DFT-PBEsol run on ordered In₀.₅Ga₀.₅Sb (P3m1), biaxial ε∥ = +1%, (0001) plane (remark: without LO-TO splitting) finished: ω_max(Γ) = 206 1/cm
DFT (r2SCAN) run on wurtzite Si₀.₅Ge₀.₅ (P6₃mc), uniaxial strain ∥ [0001]: -3.6% (remark: doubtful; without LO-TO splitting) finished: ω_max(Γ) = 433 1/cm; vs measured: Si0.5Ge0.5 (diamond-type random alloy, Fd-3m): highest zone-centre phonon = 490 cm⁻¹ (film, 300 K, Raman scattering)